Computed values

Fe3Co5 (Pmm2) / GGA-PBE / atomic volume: 11 Å³ per atom
monoclinic PdCu5 (C2/m), ε_biax = -0.8% in the (010) plane / PET-OMAD-S (machine-learned potential) / strain-induced change in total energy: 1.175 meV/atom / avg. in-plane stress (+ = tension): -1.966 GPa
cubic NbCu (Pm-3m) / GGA-PBE (remark: doubtful: it includes the strain energy of another functional's geometry) / formation energy: 0.2 eV/atom
Ta2AsP (Imm2) / r²SCAN / longest P bond length in the first coordination shell: 2.558 angstrom
trigonal SiC (P3m1), ε_biax = -0.75% in the (0001) plane / GGA-PBE / εs: 10; vs expt.: unstrained SiC (α, P63mc): static permittivity 9.7 (298 K, DC)
CoNiSi4 (P4/mmm), +2% biaxial strain in the (001) plane / GFN1-xTB (tight binding) / atomic volume: 14 Å³ per atom
NaScPBr (R3m) / GGA-PBE / G_VRH: 19.27 GPa / isotropic Young's modulus in the Voigt–Reuss–Hill (VRH) scheme: 48.92 GPa / elastic modulus C11: 77.12 GPa / elastic modulus C12: 26.68 GPa / elastic modulus C13: 16.83 GPa
trigonal HfSSe (P3m1), +0.75% uniaxial deformation along [1-100] / rev-vdW-DF2 / atomic volume: 23 Å³ per atom
stannite-type Cu2ZnSnS4 / PET-MAD-S 1.6 (machine-learned potential) / elastic modulus C44: 41.52 GPa
alpha-Sn (Fd-3m) / LDA / atomic volume: 34 Å³ per atom; vs expt.: volume 34.19 Å³/atom (diffraction)
trigonal InGa5P3As3 (P3m1), at 3 gigapascals / r²SCAN / average electron effective mass: 0.20 m0
rutile HfO2, +2.4% uniaxial deformation along [100] / GGA-PBEsol / atomic volume: 12 Å³ per atom; vs expt.: unstrained HfO2 (P21/c): volume 11.53 Å³/atom (diffraction)